First-principles data

Cu32Cd15FeO64 (space group I-4) was studied in r2SCAN+U, where its cell volume per atom equals 11 Å^3/atom.
Within r2SCAN, SnZnCu2Se2S2 (space group Pmn21, no. 31) is found to have a cell volume per atom of 21 Å^3/atom.
Within r2SCAN, CrNi6Sn (space group P4/mmm) is found to have a cell volume per atom of 12 Å^3/atom.
Within r2SCAN, AuSb2As (space group P4mm) is found to have a cell volume per atom of 24 Å^3/atom.
Within r2SCAN, Nb5Ca3Ba8O24 (space group I4/mmm, no. 139) is found to have a cell volume per atom of 15 Å^3/atom.
Within r2SCAN, Al2SiSe (space group I-42d, no. 122) is found to have a cell volume per atom of 23 Å^3/atom.
SnBeCu2Se4 (space group I-4, no. 82) was studied in r2SCAN+rVV10, where its cell volume per atom equals 21 Å^3/atom.
Within r2SCAN+rVV10, Y3SnC (space group Pm-3m) is found to have a cell volume per atom of 23 Å^3/atom.
Zn16Cu7Hf6 (space group Fm-3m, no. 225) was studied in r2SCAN+rVV10, where its cell volume per atom equals 14 Å^3/atom.
When RhSc (Pm-3m) is measured, the volume is 16.45 Å³/atom (diffraction). Within r2SCAN, B2 RhSc (space group Pm-3m, no. 221) is found to have a cell volume per atom of 17 Å^3/atom.
Measurements on K2ZnBr4 (P21/m) find a volume of 33.26 Å³/atom (291 K, diffraction). alpha-dipotassium tetrabromozincate was studied in r2SCAN+rVV10, where its cell volume per atom equals 32 Å^3/atom.
Ni3W (space group Pmmn, no. 59) was studied in r2SCAN, where its cell volume per atom equals 12 Å^3/atom.
Within r2SCAN, ordered Sr0.25Ca1.75Hf3O8 (space group Cm, no. 8) is found to have a cell volume per atom of 14 Å^3/atom.
Ta5W3 (space group R-3m) (no spin) was studied in r2SCAN, where its cell volume per atom equals 17 Å^3/atom.
Ag17Cu23 (space group P1, no. 1) was studied in revTPSS, where its cell volume per atom equals 14 Å^3/atom.
VNi2Te3 (space group P21/m, no. 11) was studied in r2SCAN+rVV10, where its cell volume per atom equals 22 Å^3/atom.
Lu8Ge3VO20 (space group P1, no. 1) was studied in r2SCAN, where its cell volume per atom equals 13 Å^3/atom.
Within r2SCAN+rVV10, Bi3Ni (space group Pnma, no. 62) is found to have a cell volume per atom of 26 Å^3/atom.
Within r2SCAN, Rh48W15Ca (space group Fmm2, no. 42) is found to have a cell volume per atom of 14 Å^3/atom.
Ca3Ga2O6 (space group P21/c) was studied in PBEsol, where its cell volume per atom equals 15 Å^3/atom.
Zn2Au3Ba3 (space group Cmcm, no. 63) was studied in r2SCAN, where its cell volume per atom equals 29 Å^3/atom.
Within r2SCAN+rVV10, Zr3TeCl7 (space group P3m1, no. 156) is found to have a cell volume per atom of 28 Å^3/atom.
Within r2SCAN+rVV10, ordered SnTe0.25S0.75 (space group Pm, no. 6) is found to have a cell volume per atom of 27 Å^3/atom.
Within r2SCAN, Ga2Ta5Si (space group I4/mcm, no. 140) is found to have a cell volume per atom of 16 Å^3/atom.